* scheelite-type barium molybdate (space group No. 88), biaxial ε∥ = -1.5%, (001) plane: hybrid DFT (HSE06) unit cell dimension a 5.538 Å, c-axis length 12.98 Å, D_calc 4.960 g/cm3, mean nearest-neighbour distance 1.926 Å, minimum distance from O to its nearest neighbors 1.760 Å, longest O–neighbour distance in the first coordination sphere 1.760 Å [observed: unstrained BaMoO4 (I41/a): density = 4.975 g/cm³ (298 K); unstrained BaMoO4 (scheelite, I41/a): a = 5.58, c = 12.82 Å (synchrotron powder X-ray diffraction)]
* triclinic C51H33Cl3O4S4 (space group No. 1): rVV10 unit cell dimension a 8.849 Å, unit-cell edge length b 9.280 Å, c-axis length 13.37 Å, D_calc 1.547 g/cm3, mean nearest-neighbour distance 1.212 Å, minimum distance from S to its nearest neighbors 1.464 Å [observed: a = 8.976, b = 9.301, c = 13.594 Å (single crystal, 150 K, single-crystal X-ray diffraction, on the paper's own axes)]
* Mn8Sn (space group I4/mmm), -1% uniaxial strain along [001]: DFT (r2SCAN) unit cell dimension a 7.646 Å, c-axis length 3.549 Å, D_calc 8.935 g/cm3, mean nearest-neighbour distance 2.321 Å, minimum distance from Mn to its nearest neighbors 2.251 Å, longest Mn–neighbour distance in the first coordination sphere 2.844 Å
* tetragonal CuIn3P2Te2 (space group No. 115): DFT-PBEsol unit cell dimension a 4.262 Å, c-axis length 12.09 Å, D_calc 5.481 g/cm3, mean nearest-neighbour distance 2.555 Å